DFT results

C3GeSi4 [P-4m2]
functional: DFT (PBEsol)
formation energy: 0.06 eV per atom

chalcopyrite CuGaSe2 [I-42d]
functional: WC
volume: 22.2 Å³ per atom
expt.: volume = 21.76 Å³/atom (293 K, diffraction)

Mo2Nb [P-3m1]
functional: r2SCAN meta-GGA
density of states within about 0.2 eV of the Fermi level: 0.510 states/eV per atom

Mg2Pb3S4Se [Imm2], +1% equibiaxial strain in (001)
functional: DFT (PBEsol)
hole mass (harmonic mean over directions): 0.402 m_e
energy relative to the unstrained cell: 1.528 meV/atom
mean in-plane stress, positive in tension: 1.091 GPa

Hf2S3Se [P3m1]
functional: PBE+D3(BJ)
calculated smallest direct gap: 1.343 eV

B7ReY3 [Cmcm]
functional: DFT (PBEsol)
volume: 11.6 Å³ per atom
expt.: volume = 11.98 Å³/atom (diffraction)

ordered IrGe0.25Si0.75 [Pm]
functional: PET-OMat-S (machine-learned potential)
bulk modulus: 198 GPa

AlAsBN [P3m1], at 5 GPa
functional: HSE06@PBE
calculated smallest direct gap: 1.189 eV

Bi2MgO6Ti [R-3], -1.5% equibiaxial strain in (0001)
functional: SevenNet-0+D3(BJ) (machine-learned potential)
volume: 12.1 Å³ per atom

ordered Ge0.25Si0.75 [P-4m2], +1.2% equibiaxial strain in (100)
functional: DFT (PBEsol)
remark: without LO-TO splitting
highest zone-center phonon: 481 cm⁻¹
expt.: Ge0.25Si0.75 (diamond-type random alloy, Fd-3m): highest zone-centre phonon = 502 cm⁻¹ (film, 300 K, Raman scattering)

GaAl2N3 [P3m1], -1% biaxial strain in the (11-20) plane
functional: DFT (PBEsol)
strain normal to the (11-20) plane: 0.550 %

Cs2Pb2Cl3Br3 [Pmmm]
functional: DFT (PBEsol)
remark: without LO-TO splitting
highest zone-center phonon: 212 cm⁻¹